First-principles data

Formula  Symmetry  System  expt.  Functional  Remark  Result
SiGe  Pm  -  -  LAK  doubtful: it includes the strain energy of another functional's geometry  total energy per atom referenced to the wurtzite (B4) structure -28.85 meV per atom
vacancy-ordered double perovskite HfCs2Cl6  -  -  -  DFT (PBE)  -  enthalpy of formation -2.1 eV per atom
TaCoCu  Imma  -  -  DFT (PBEsol)  -  cell volume per atom 13 A^3/atom
tetragonal TiZrSn2O6  P4mm  -  -  LAK  doubtful: it includes the strain energy of another functional's geometry  relative energy E_rel (reference: Pmm2 structure) -6.96 meV per atom
orthorhombic InMo2Zr2Te8  Imm2  -  -  LAK  -  theoretical band gap 0.3 eV
hcp Li  -  -  -  optB88-vdW  -  frequency of the lowest Γ-point optical mode (negative values denote imaginary frequencies) 125.7 1/cm
CoNi3Si8  Cmmm  -  -  GFN1-xTB (tight binding)  -  cell volume per atom 15 A^3/atom
tetragonal Ga2InP3  I-4m2  -  -  GFN1-xTB (tight binding)  -  cell volume per atom 23 A^3/atom
Ba2ZrTiO6  Amm2  -1.5% biaxial strain in the (001) plane  -  rev-vdW-DF2  doubtful  direction-averaged hole mass mh (harmonic mean) 1.247 m_e
hexagonal BAs  P-6m2  -  BAs (cubic, F-43m): bulk modulus 148 GPa  GFN1-xTB (tight binding)  -  B0 74 GPa
cubic SnO2  Fd-3m  on the lattice of TiO2  unstrained SnO2 (phase not stated): band gap 3.6 eV (macroscopic bulk)  HSE06 hybrid DFT  -  theoretical band gap 5.5 eV
orthorhombic SnPbS2  Pmc2_1  -  -  HSE06@PBE  -  theoretical minimum direct band gap 1.453 eV
ZrRuN2  R-3m  +2.4% shear strain between [0001] and [1-100]  -  DFT (PBEsol)  -  mean nearest-neighbour distance 2.153 angstrom; shortest Ru–neighbor distance in the first coordination shell 2.129 angstrom; maximum first-shell Ru–neighbour separation r_max 2.159 angstrom
cubic AgCoFeCr  F-43m  -  -  DFT (PBEsol)  -  enthalpy of formation 0.6 eV per atom
stishovite (SiO2)  P42/mnm  +1.5% uniaxial strain along [100]  unstrained SiO2 (P42/mnm): optical gap 8.75 eV (single crystal, 290 K, optical absorption threshold)  HSE06@PBE  -  theoretical band gap 7.4 eV
orthorhombic W7HfN8  Cmmm  -  -  r2SCAN meta-GGA  -  cell volume per atom 11 A^3/atom